Simulation summary

tetragonal Br4Cs2I2Sn (space group I4/mmm, #139), (100)-oriented surface, 7.9 Å film; AM05; computed direct gap Eg,dir: 1.365 eV; vs expt.: Br4Cs2I2Sn (alloy, Fm-3m): band gap = 1.63 eV (film, from diffuse reflectance spectra)